Calculated properties

crystal	symmetry	system	experiment	functional	remark	result
Hg5ZnLa2Si2	Amm2, No. 38	-	-	PBEsol	-	ΔHf -0.39 eV/atom
AlGaRu2	P4/mmm, No. 123	-	-	SG4	-	bulk modulus B0 227 GPa
CrAuO2	P63/mmc, No. 194	-	-	HSE06	not the ground state; without LO-TO splitting	ω_max(Γ) 708 cm-1
Ga3AlN4	R3m	+1.6% uniaxial strain along [11-20]	Ga3AlN4 (alloy, P63mc): band gap = 3.95 eV (film, 106 nm, 300 K, spectroscopic ellipsometry)	rev-vdW-DF2	-	theoretical Eg (direct) 1.987 eV